{"compound": "KLaO₆Zr₂", "space_group": "Pmma", "method": "DFT (PBE)", "volume [Å³ per atom]": 14}
{"compound": "Cs3CoBr5", "space_group": "I4/mcm", "system": "-1% biaxial strain in the (001) plane", "method": "rSCAN", "magnetic moment [μB per atom]": 0.3}
{"compound": "Nb3Au", "space_group": "Pm-3n", "system": "+1.5% uniaxial strain along [110]", "experiment": "unstrained Nb3Au (Pm-3n): volume 17.56 Å³/atom (diffraction)", "method": "PET-OMAD-S (machine-learned potential)", "volume [Å³ per atom]": 17}
{"compound": "monoclinic sodium carbonate", "system": "+3% strain along [001], no Poisson relaxation", "method": "PBE+D3", "electron effective mass [electron masses]": 0.61}